First-principles data

crystal, space group, case, functional, remark, result, lab value
ordered W0.5Mo0.5Rh, "P4/mmm, No. 123", -, HSE, -, lowest optical phonon at the zone centre (negative if imaginary) 128.4 cm⁻¹, -
BaCu2Sn2, C2/m, -, r²SCAN, -, mean distance from the Ba site to its 16 nearest neighbours 3.667 Å, -
CsKAs2O4, C2, -, r²SCAN, -, formation energy -1.55 eV per atom, -
ScIn2AlN4, Cmmm, -1% uniaxial strain along [001], r²SCAN, -, volume 11.3 Å³ per atom, -
C4Ta3V, "Pm-3m, No. 221", -, r2SCAN+rVV10, doubtful: it includes the strain energy of another functional's geometry, energy of mixing from TaC and VC in the Fm-3m structure 26.75 meV/atom, -
CaCuF6, "R-3, No. 148", "+1.6% biaxial strain in the (0001) plane, other dimensions held", r²SCAN, -, magnetic moment 0.12 μB per atom, -
Cu2PdSn2, "P-6m2, No. 187", -, HSE12s, without LO-TO splitting, highest zone-center phonon 215 cm⁻¹, -
HgNi, "Pm-3m, No. 221", -2.25% biaxial strain in the (001) plane, WC, -, volume 14.5 Å³ per atom, unstrained HgNi (P4/mmm): volume = 13.98 Å³/atom (diffraction)
AlCuS2, "P63/mmc, No. 194", -, PBE0, -, computed smallest direct gap 3.453 eV, AlCuS2 (I-42d): band gap = 3.35 eV
CsF6TlZr, "P312, No. 149", -, r²SCAN, -, volume 23.8 Å³ per atom, -
tetragonal Cu2HgI4, -, -, MACE-MPA-0+D3(BJ) (machine-learned potential), -, volume 32.1 Å³ per atom, volume = 32.45 Å³/atom (diffraction)
Cl6K2PbSn, "R3, No. 146", -, GGA-PBEsol, without LO-TO splitting, highest zone-center phonon 232 cm⁻¹, -